Nb7Ge (Pm-3) by DFT (PBEsol) => atomic volume 17.3 Å3/atom
tetragonal RbCsAu₄P₂ (I4̄m2, no. 119) by TM => enthalpy of formation -0.23 eV/atom
cubic NbW (Fd3̄m, no. 227), ε_[001] = -2%, uniaxial by WC => calculated band gap 0.00 eV
monoclinic Cd₄Al₂PNO₄ (Cm, no. 8) by MACE-MPA-0 (machine-learned potential) => incompressibility 104 GPa
orthorhombic W₂RuNi (Pmm2, no. 25), ε_[001] = +1%, uniaxial by HSE06 hybrid DFT => lowest Γ-point phonon frequency excluding acoustic modes (imaginary reported as negative) 46.76 cm^-1
tetragonal BaMg₂AgSi (I4mm, no. 107) by DFT (PBEsol) (remark: without LO-TO splitting) => top zone-centre optical mode 281 cm^-1
monoclinic Ga₃AlN₂As₂ (Cm, no. 8) by PBEsol+SOC => density of states within about 0.2 eV of the Fermi energy 0.130 states/eV per atom
monoclinic ScYAl₂N₄ (P2/m, no. 10) by DFT (PBEsol) => incompressibility 214 GPa
cubic VNb₃ (Fm3̄m, no. 225), fixed TiNb₃ cell by PBEsol+SOC => calculated band gap 0.00 eV
monoclinic Ni₃Sn₄ (C2/m, no. 12) by r2SCAN meta-GGA => atomic volume 17.7 Å3/atom [observed: volume 17.86 Å³/atom (diffraction)]
Bi2InTeSe3Cl (Cm) by HSE06 hybrid DFT (remark: doubtful: it includes the strain energy of another functional's geometry) => mixing energy relative to Bi₂InSe₄Cl and Bi₂InTe₄Cl in the C2/m structure -4.890 meV per atom
ZrNi5 (Cmmm), on the lattice of TiNi5 by DFT (PBEsol) => lowest Γ-point phonon frequency excluding acoustic modes (imaginary reported as negative) 165.9 cm^-1
hexagonal Ti₅In (P6̄2m, no. 189) by HSE06 hybrid DFT => enthalpy of formation -0.06 eV/atom
cubic MgCd₃S₄ (P4̄3m, no. 215) by r2SCAN+D3(BJ)-ATM => static εr 8.1
rhombohedral LaScP₂ (R3̄m, no. 166) by HSE12s => density of states within about 0.2 eV of the Fermi energy 0.062 states/eV per atom
PtPdGe4 (P4/mmm) by PBEsol+DMFT => largest lasting magnetic moment of any d shell in the paramagnetic regime 0.014 Bohr magnetons, maximum instantaneous local moment of a d shell 0.789 Bohr magnetons, mass enhancement factor 1.004
cubic Pt₄InGa₃Ge₄ (P4̄3m, no. 215) by HSE06 hybrid DFT => density of states within about 0.4 eV of the Fermi energy 0.262 states/eV per atom
Pd2AuIn (P4/mmm) by r2SCAN meta-GGA => elastic-constant Debye temperature TD 272.2 K
monoclinic NbPt (P2/m, no. 10), fixed NbCu cell by r2SCAN meta-GGA => density of states within about 0.2 eV of the Fermi energy 0.485 states/eV per atom
In2Se2S (Cm) by PBEsol+D3(BJ) => effective mass of electrons 0.11 m₀
Li2MgI4 (C2/m) by G0W0+BSE => BSE refractive index at 589 nm 1.993
triclinic Sc₃In₃Sn₂GeAl₃ (P1̄, no. 2) by PET-OMat-S (machine-learned potential) => enthalpy of formation -0.32 eV/atom
tetragonal HfTiMnRh (P4mm, no. 99) by HSE06 hybrid DFT => density of states within about 0.2 eV of the Fermi energy 0.187 states/eV per atom, mean Fermi speed 4.464 10⁵ m/s, shear modulus (VRH average) 103.5 GPa, Hill-averaged Young's modulus 263.7 GPa, c11 360.6 GPa, c12 111.2 GPa
tetragonal LaTiN₂ (P4/mmm, no. 123) by TM => enthalpy of formation -1.40 eV/atom
tetragonal CuHg₂BS₄ (I4̄, no. 82) by vdW-DF3-opt1 => atomic volume 19.0 Å3/atom
Cs2ZrBr3Cl3 (P1) by r2SCAN meta-GGA => static εr 7.5
cubic Ca₃ZnO₄ (Pm3̄m, no. 221) by PET-OMAD-S (machine-learned potential) => elastic-constant Debye temperature TD 609.8 K
rhombohedral GeAs₂Te₄ (R3̄m, no. 166), ε_[11̄00] = -1.2%, uniaxial by DFT-LDA (remark: without LO-TO splitting) => top zone-centre optical mode 201 cm^-1
rhombohedral Ni₂PtAg₃Bi₆ (R3̄, no. 148), under biaxial strain of -0.5% in the (0001) plane by DFT (PBEsol) => lowest Γ-point phonon frequency excluding acoustic modes (imaginary reported as negative) 54.39 cm^-1
TaIrCoAl (R3m), -3% biaxial strain in the (110) plane by r2SCAN+rVV10 => atomic volume 13.7 Å3/atom
hexagonal ZnSi₃ (P6̄m2, no. 187) by SCAN => atomic volume 14.2 Å3/atom
hexagonal MoRh₂ (P6₃/mmc, no. 194) by SevenNet-0 (machine-learned potential) => c44 23.80 GPa, Poisson's ratio (Hill) 0.418, speed of sound (longitudinal, polycrystalline) 5.268 km s⁻¹, S-wave velocity of the polycrystalline material 1.982 km s⁻¹, elastic-constant Debye temperature TD 272.3 K